formula, space group, system, expt., functional, remark, result
Li2HgSiO4, Pnma, -, -, r2SCAN meta-GGA, -, density ρ 5.65 g cm⁻³; E_compound − E_competing phases 21 meV atom⁻¹; E_coh 4.59 eV atom⁻¹
Co2Ni2BeSi3, Pn-3m, -, -, r2SCAN meta-GGA, -, V/N 10 Å^3/atom
BaBi7V8O32, P1, -, -, r2SCAN meta-GGA, -, formation energy from the elements -2.2 eV atom⁻¹
Ag3SiO4, P-43n, -, -, r2SCAN meta-GGA, the magnetic order is undecided, maximum local magnetic moment 0.15 μ_B; magnetization 0.10 T; magnitude of the spin polarization at the Fermi level 52 %; ferromagnetic stabilization energy relative to the lowest competing magnetic order 2 meV per magnetic atom
GdIn31O48, R-3, -, -, "r2SCAN, from the elastic constants", -, polycrystalline longitudinal sound velocity 5.98 km s⁻¹; shear-wave speed in the polycrystal 3.00 km s⁻¹; θD from the elastic constants Cij 424 K
Pb3Zr2TiO12, Pc, -, -, G₀W₀@r2SCAN, -, quasi-particle gap from single-shot GW 1.63 eV
V2SiO4, Pmma, -, -, r2SCAN meta-GGA, -, maximum local magnetic moment 2.09 μ_B; magnetization 0.00 T; ferromagnetic stabilization energy relative to the lowest competing magnetic order -339.1 meV per magnetic atom
Mo3Al2C, P4_132, -, -, r2SCAN meta-GGA, -, elastic shear modulus 91 GPa; Young's modulus E 240 GPa
Ni9Pt2Sb, P-3m1, H interstitial defect, -, r2SCAN meta-GGA, -, change in the cell's net magnetic moment due to a single hydrogen interstitial -0.93 μ_B; decrease in total magnetic moment on adding one H atom 0.93 μ_B
MgMoN2, P63/mmc, -, "volume = 9.68 Å³/atom (298 K, diffraction)", HSEsol, -, V/N 9 Å^3/atom
CaLa7Bi7TeO32, P2, -, -, r2SCAN meta-GGA, -, formation energy from the elements -2.1 eV atom⁻¹
LuTi30C31, R-3, -, -, r2SCAN meta-GGA, -, bulk modulus B 257 GPa
Ta9Au2, P4/nmm, -, -, r2SCAN meta-GGA, -, calculated energy gap 0.0 eV
BaLaAu3, Cmcm, -, -, r2SCAN meta-GGA, -, formation energy from the elements -0.9 eV atom⁻¹
Cu15O8, R-3m, -, -, r2SCAN meta-GGA, -, bulk modulus B 92 GPa
In2SiSe4, I222, -, -, r2SCAN+rVV10, -, formation energy from the elements -0.5 eV atom⁻¹